| Formula | Symmetry | Functional | V/N [Å³ per atom] | observed |
|---|---|---|---|---|
| Cd2MgZnS2Se2 | Fmm2, orthorhombic | DFT (PBEsol) | 24.9 | - |
| diamond-cubic germanium | Fd-3m, cubic | DFT (PBEsol) | 23.2 | volume 22.64 Å³/atom (298 K, diffraction) |
| TiSnSe4 | Imma, orthorhombic | MACE-MPA-0 (machine-learned potential) | 26.0 | - |
| Nb2CN | R-3m | PET-OMat-S (machine-learned potential) | 11.3 | - |
| VSSe | P63mc, hexagonal | DFT-LDA | 17.4 | - |
| alpha-quartz SiO2 | P3121 | PET-OMat-S (machine-learned potential) | 13.3 | volume 12.58 Å³/atom (298 K, diffraction) |
| Ga3PAsSb | Cm | DFT (PBE) | 24.6 | - |
| HfSeS | P3m1 | PBE+D3(BJ) | 23.2 | - |
| HfZrNbN3 | C2, monoclinic | SevenNet-0 (machine-learned potential) | 11.7 | - |
| PtPdGeSi | Pmn21, orthorhombic | DFT (PBEsol) | 15.4 | - |
| FePd (iron palladium) | R-3m, rhombohedral | DFT (PBEsol) | 13.3 | - |
| Ta2NbCN2 | Amm2, orthorhombic | PET-OMAD-S (machine-learned potential) | 11.5 | - |